{"formula": "Zn₆P₃BrCl₂", "sg": "P31m", "xc": "HSE03", "computed E_gap [eV]": 0.37}
{"formula": "Ga2Al2As3Bi", "sg": "Pm", "case": "+3% biaxial strain in the (001) plane, other dimensions held", "xc": "vdW-DF2", "computed E_gap [eV]": 0.00}
{"formula": "Zn₂Sn₂P₃As", "sg": "C2", "case": "(010)-plane biaxial strain: +2%", "xc": "HSE06@PBE", "computed E_gap [eV]": 1.16}
{"formula": "YTaO4", "sg": "P-4m2", "xc": "HSE06", "computed E_gap [eV]": 3.99, "experimental value": "YTaO4 (phase not stated): optical gap 5.0 eV (luminescence excitation spectrum)"}
{"formula": "beta-Ga2O3", "sg": "C2/m", "case": "+2% biaxial strain in the (001) plane", "xc": "PBEsol", "computed E_gap [eV]": 1.49, "experimental value": "unstrained Ga2O3 (monoclinic, C2/m): band gap 4.9 eV"}
{"formula": "Ti2Si3C5", "sg": "R3m", "xc": "rSCAN", "computed E_gap [eV]": 1.24}
{"formula": "HgZnS2", "sg": "P3m1", "case": "-1.5% uniaxial strain along [11-20]", "xc": "HSE06@PBE", "computed E_gap [eV]": 1.41}
{"formula": "ordered Mg₀.₅Zn₀.₅Cl₂", "sg": "P4̄m2", "case": "uniaxially strained by +2% along [110]", "xc": "r²SCAN+D3(BJ)", "computed E_gap [eV]": 4.80}
{"formula": "ordered In₀.₅Ga₀.₅N", "sg": "P3m1", "case": "under an applied pressure of 6 GPa", "xc": "GW (G0W0 from PBE)", "computed E_gap [eV]": 0.99, "experimental value": "In0.5Ga0.5N (alloy, wurtzite, P63mc): band gap 1.75 eV (film, 295 K, optical absorption)"}
{"formula": "SnS₂", "sg": "Ibam", "xc": "PBEsol0", "computed E_gap [eV]": 3.67, "experimental value": "SnS2 (hexagonal, P-3m1): band gap 2.3 eV"}
{"formula": "BaTiO₃", "sg": "R3̄", "xc": "PBE0", "computed E_gap [eV]": 5.91, "experimental value": "BaTiO3 (P4mm): band gap 3.3 eV (n-type)"}
{"formula": "ordered Ge₀.₂₅Si₀.₇₅C", "sg": "P3m1", "case": "at the lattice parameters of SnSi₃C₄", "xc": "PBE", "computed E_gap [eV]": 1.98}